First-principles data

Within PBEsol+DMFT, the RhAg2F8(100) surface [#12] (4.8 Å thick film) is found to have a calculated bandgap energy of 0.0 eV. Within HISS, Pt4Cu5 [#139] is found to have a calculated bandgap energy of 0.0 eV. IrPd3 [#139] was studied in vdW-DF-cx, where its calculated bandgap energy equals 0.0 eV. Within GGA-PBEsol, the Co3Ga2Al(110) surface [#123] (6.0 Å thick film) is found to have a calculated bandgap energy of 0.0 eV. The (010) surface of SrLaAgSe3 [P21/m] (8.5 Å film) was studied in HSE06 hybrid DFT, where its calculated bandgap energy equals 2.5 eV. Sc3Hf2ZrN6 [#12] was studied in HSE06 hybrid DFT, where its calculated bandgap energy equals 0.0 eV. the HfRhPdSn(110) surface [#216] (4.6 Å thick film) was studied in HSE03, where its calculated bandgap energy equals 0.0 eV. ZnBi2O6 [#162] was studied in sX-LDA, where its calculated bandgap energy equals 1.4 eV. As measured, ZnBi2O6 (P42/mnm) has a band gap of 1.7 eV (powder, optical band gap). Tl2HgBr4 [C2/m] was studied in HSE06 hybrid DFT, where its calculated bandgap energy equals 2.9 eV. the LaCo4B4(001) surface [#86] (5.6 Å thick film) was studied in HISS, where its calculated bandgap energy equals 0.0 eV. Within HSE06+D3(BJ), Hf2Pt4Se8TeS3 [P1] is found to have a calculated bandgap energy of 1.0 eV. Within HSE06 hybrid DFT, Zn2SnSiAs4 [#121] is found to have a calculated bandgap energy of 0.7 eV.